DFT results

Crystal	Space group	System	Theory	Remark	Result	experimental value
ordered In₀.₅Ga₁.₅O₃	Cm, No. 8	-	PBEsol	-	electron band mass 0.22 m_e	-
CuAu-ordered In₀.₅Ga₀.₅Sb	-	under uniaxial strain of -1.2% in the [100] direction	MS2	-	calculated band gap 0.00 eV	unstrained In0.5Ga0.5Sb (alloy, F-43m): band gap 0.34 eV
WO3	Pm-3m	-0.75% biaxial strain in the (001) plane	PBEsol	without LO-TO splitting	highest-frequency Γ mode without LO–TO splitting 604 cm-1	-
L12 LaPd₃	Pm3̄m, No. 221	-3% biaxial strain parallel to (001), zero out-of-plane strain	PET-MAD-S 1.6 (machine-learned potential)	-	lowest optical-branch frequency at the BZ center (negative for an imaginary mode) 103.9 cm-1	-
alpha-GeTe	R3m, No. 160	-	HSE06@PBE	-	calculated band gap 0.65 eV	band gap 0.6 eV (distorted rock salt)
Co1 Ge2 Pt3 Si2	Pm, No. 6	same cell size and shape as CoNi₃Ge₂Si₂	PBEsol	-	average nearest-neighbor distance ⟨dNN⟩ 2.287 Å; average nearest-neighbor distance at the 10-coordinate Pt site 2.535 Å	-
zincblende Sn₀.₅Ge₀.₅	-	-	LDA	doubtful	electronic DOS in a window of about ±0.2 eV centered on the Fermi energy 0.056 states/eV per atom	-
ordered GeS₀.₅Se₀.₅	-	atomically thin sheet, under an in-plane biaxial strain of +1%	WC	-	valence band maximum below the vacuum level 4.56 eV	-
Ba1 Fe2 O6 Pb1	P4/mmm, No. 123	-2.4% biaxial strain parallel to (001), zero out-of-plane strain	PBE	doubtful	strain-induced change in total energy 15.60 meV per atom	-
ordered Hf₀.₅Zr₀.₅Se₂	-	atomically thin sheet	rSCAN	doubtful	electron band mass 0.32 m_e	-
Ge1 Pb9	R3m, No. 160	-	MACE-MPA-0 (machine-learned potential)	-	c44 4.26 GPa	-
Pb2ZrTiO6	P4mm	+2.4% biaxial strain in the (001) plane	PBEsol	-	out-of-plane strain ε⊥ for the (001) orientation -3.126 %	-
C1 Si1	P6̄m2, No. 187	atoms initially in the WC-type arrangement	LAK	doubtful: it includes the strain energy of another functional's geometry	ΔEf 1.27 eV/atom	C1 Si1 (3C, F-43m): formation enthalpy -62.7 kJ/mol (298 K)
Cd1 Ga1 In1 Te4	P222, No. 16	-	PBEsol	-	lowest optical-branch frequency at the BZ center (negative for an imaginary mode) 40.84 cm-1	-
Co1 Fe1 O2	P4/mmm, No. 123	-	LAK	not the ground state	electronic DOS in a window of about ±0.2 eV centered on the Fermi energy 0.410 states/eV per atom; mean carrier speed at the Fermi energy 2.086 10⁵ m/s; spin polarization ratio near the Fermi energy -100 %; highest spin magnetic moment among all atomic sites 3.843 μB	-
Co1 Na5 O2 S1	P4/mmm, No. 123	-1% isotropic strain within the (001) plane	revTPSS	-	magnetic moment 0.22 μB/atom	-